First-principles data

compound  space group  case  method  result  experiment
Fe7Pd  R-3m, no. 166  -  GGA-PBEsol  magnetic moment 2.27 μ_B/atom  -
δ-hafnium(III) nitride  -  -  PET-MAD-S 1.6 (machine-learned potential)  V/N 11.6 Å3/atom  volume = 11.53 Å³/atom (diffraction)
BiSb5O8S  P1, no. 1  -  GGA-PBEsol  V/N 17.3 Å3/atom  -
Na2BaSnCl6  R3  on the lattice of Na2SrSnCl6  HSE  softest optical mode frequency at q = 0 (negative if unstable) 61.45 cm^-1  -